Computed values

When Ba2PtO2F2 in I4/mmm, #139 is calculated with HSE (remark: doubtful), the computed band-gap energy is 0.56 eV.
When TiOF2 in C2/c is calculated with r²SCAN, the computed band-gap energy is 2.58 eV. In the lab, TiOF2 (cubic, Pm-3m) shows a band gap of 2.97 eV (powder, UV-Vis diffuse reflectance).
When CdSn4Se5 in I4/m (at 4.5 GPa) is calculated with N12, the computed band-gap energy is 0.00 eV.
We ran rVV10 on C10H24Cu2N4O8 in P-1, #2 (remark: not the ground state; doubtful: two programs disagree under rVV10) and found that its computed band-gap energy is 0.49 eV.
We ran HSE on WO3 in R-3c, #167 and found that its computed band-gap energy is 2.13 eV. When WO3 (phase not stated) is measured, the band gap is 2.8 eV (indirect, approximate).
When A15 Nb3Rh is calculated with HSEsol, the computed band-gap energy is 0.00 eV. Measurements on Nb3Rh (Pm-3n) find a band gap of 0 eV (a metal, no gap).
We ran PBEsol+DMFT on Ca2Ni6SnC in R-3m, #166 (-2.4% biaxial strain in the (0001) plane) and found that its computed band-gap energy is 0.00 eV.
We ran HSE on ordered Hg0.6Zn0.4Se in R3m, #160 and found that its computed band-gap energy is 0.37 eV.
We ran revM06 on BaAuBi in P63/mmc, #194 and found that its computed band-gap energy is 0.88 eV.
When SnGe2SiSe8 in P-4, #81 (+1% biaxial strain in the (100) plane) is calculated with GGA-PBEsol, the computed band-gap energy is 1.45 eV.
When MgHfPtZn in P42/mmc, #131 (+2.4% biaxial strain in the (001) plane) is calculated with HSE, the computed band-gap energy is 0.00 eV.
We ran HSE on AuSnBi in F-43m and found that its computed band-gap energy is 0.00 eV.
When Ga4Al3InAs6Sb2 in Cm, #8 (+1.2% uniaxial strain along [100]) is calculated with GLLB-SC, the computed band-gap energy is 0.76 eV.
When Na5HCl4 in I4/mmm, #139 is calculated with HSE, the computed band-gap energy is 4.79 eV.
When SrCaTi4O10 in P1, #1 is calculated with HSE, the computed band-gap energy is 4.65 eV.
We ran GAM on K2Ga2As3 in P21/c, #14 and found that its computed band-gap energy is 1.19 eV.
When Zr2CoNiPb2 in P-4m2, #115 is calculated with LDA, the computed band-gap energy is 0.00 eV.
We ran HSE on thortveitite-type Sc2Si2O7 and found that its computed band-gap energy is 6.37 eV.
When ordered In0.625Ga0.375N in C2/m, #12 is calculated with GGA-PBEsol, the computed band-gap energy is 0.24 eV.
When SrCu2GeSe4 in I-42m, #121 is calculated with GGA-PBEsol (remark: doubtful: the gap is so narrow that the bands may be crossed or inverted), the computed band-gap energy is 0.08 eV.
We ran AM05 on ordered Sn0.5Ge0.5C2 in Cm, #8 and found that its computed band-gap energy is 0.00 eV.
We ran LDA on COS in R3m, #160 (at 2 GPa) and found that its computed band-gap energy is 3.89 eV.
We ran HSE on Ti2Co5NiAl4 in I4/mmm, #139 (+1.5% uniaxial strain along [001]) and found that its computed band-gap energy is 0.00 eV.
We ran LDA on PdGa5 in I4/mcm (+6.75% shear strain between [110] and [001]) and found that its computed band-gap energy is 0.00 eV. Experimentally, unstrained PdGa5 (I4/mcm) has a band gap of 0 eV (a metal, no gap).
When LiLu2NbO6 in P21/c (+0.8% biaxial strain in the (010) plane) is calculated with HISS+SOC, the computed band-gap energy is 6.00 eV.
We ran HSE on Ca2ZrS2Se2 in I4/mmm, #139 and found that its computed band-gap energy is 0.59 eV.
When Ru2IrCo3Ni2 in Pmmm, #47 (+1.5% biaxial strain in the (001) plane) is calculated with r2SCAN+rVV10, the computed band-gap energy is 0.00 eV.
When Ti3Se in Cmcm, #63 is calculated with PBEsol+DMFT, the computed band-gap energy is 0.00 eV.
When C3H3N7O3 in P-1, #2 is calculated with HSE06+D3(BJ), the computed band-gap energy is 4.31 eV.
We ran HSE06+D3 on C2Cl6Zn in P21/c (at 2 GPa) and found that its computed band-gap energy is 4.66 eV.
We ran HSE on SrCaPb in Pnma (+1.2% shear strain between [010] and [001]) and found that its computed band-gap energy is 0.66 eV.
We ran AM05 on tetragonal SrWO4 (-1.2% biaxial strain in the (110) plane) and found that its computed band-gap energy is 4.41 eV.